First-principles data

PBEsol predicts that Mg₂MnTiN₄ (P2/m) has a compression modulus of 206 GPa.
r2SCAN+D4 gives Nb₃Te₂Br₄ (C2/m) a compression modulus of 29 GPa.
r2SCAN predicts that Li2CuVS4 (I-42m) has a compression modulus of 47 GPa.
r2SCAN gives Pd2Al (I4/mmm) a compression modulus of 169 GPa.
r2SCAN+rVV10 predicts that In₃Te₂ (R3̄m) has a compression modulus of 37 GPa.
r2SCAN gives Maddrell's salt (NaPO₃) a compression modulus of 48 GPa.
r2SCAN+U gives ZnFe₂O₄ (R3̄) a compression modulus of 124 GPa. In experiments on ZnFe2O4 (Fd-3m), the bulk modulus is 174 GPa (powder, synchrotron X-ray diffraction in He or Ne).
r2SCAN gives CuZn₇Ge₈N₁₆ (P1) a compression modulus of 185 GPa.
PBEsol gives TaGaAs (P4/nmm) a compression modulus of 157 GPa.
r2SCAN predicts that Hf2TaWC4 (P63/mmc) has a compression modulus of 307 GPa.
r2SCAN predicts that Ce6UO15 (P3m1) has a compression modulus of 162 GPa.
r2SCAN+rVV10 gives CsAgHfSe₂S (Pnma) a compression modulus of 37 GPa.
r2SCAN gives SrNbO₃ (Cmcm) a compression modulus of 164 GPa.
r2SCAN+rVV10 predicts that Hg9Cd11Te4S16 (P-4) has a compression modulus of 57 GPa.
r2SCAN gives HfTa2C3 (Immm) a compression modulus of 309 GPa.
r2SCAN predicts that Zr₂CuN (P6₃/mmc) has a compression modulus of 149 GPa.
r2SCAN+rVV10 predicts that Cu₂PtGa (P4/mmm) has a compression modulus of 187 GPa.
r2SCAN gives NaLaY6Zr2N10 (P-6m2) a compression modulus of 148 GPa.
r2SCAN+rVV10 gives KLa3Te4 (I4/mmm) a compression modulus of 49 GPa.
r2SCAN predicts that SnNb₂O₇ (C2/c) has a compression modulus of 136 GPa.
r2SCAN predicts that Li₂PrBO₄ (I4̄2m) has a compression modulus of 157 GPa.
r2SCAN+rVV10 predicts that GaTaW₈Se₃S₁₅ (P3̄m1) has a compression modulus of 51 GPa.
PBEsol gives Zr₃Os₃BP₂ (P6̄2m) a compression modulus of 250 GPa.
r2SCAN predicts that Al₇O₁₀ (C2/m) has a compression modulus of 142 GPa.
PBEsol predicts that TaPd5Te (P4/mmm) has a compression modulus of 140 GPa.
r2SCAN+rVV10 predicts that Ca4Bi4UO13 (P4/m) has a compression modulus of 40 GPa.
r2SCAN gives HfMo15C8 (P1) a compression modulus of 298 GPa.
r2SCAN+rVV10 gives Mg4Te3Se (P-4m2) a compression modulus of 41 GPa.
r2SCAN gives AgSO4 (Pnma) a compression modulus of 43 GPa.
r2SCAN+rVV10 predicts that BaLu₄Sn₄Se (Pmmn) has a compression modulus of 66 GPa.
r2SCAN predicts that HfTi₃C₃N (Pm) has a compression modulus of 264 GPa.
r2SCAN predicts that ThRu2Ge2 (I4/mmm) has a compression modulus of 163 GPa.